Within r2SCAN, HfPt (Pmma, orthorhombic) is found to have an average volume per atom of 18.3 Å^3/atom. In the lab, HfPt (Pm-3m) shows a volume of 16.85 Å³/atom (diffraction).
CoB (Pnma) was studied in HSE06, where its average volume per atom equals 7.4 Å^3/atom. Measurements on it find a volume of 7.86 Å³/atom (diffraction).
Ca₂LaTaO₆ (R3̄, rhombohedral) was studied in SevenNet-0 (machine-learned potential), where its average volume per atom equals 14.7 Å^3/atom.
Within r2SCAN, Heusler ScPd₂Sn (Fm3̄m, cubic) is found to have an average volume per atom of 17.5 Å^3/atom. Measurements on it find a volume of 17.19 Å³/atom (diffraction).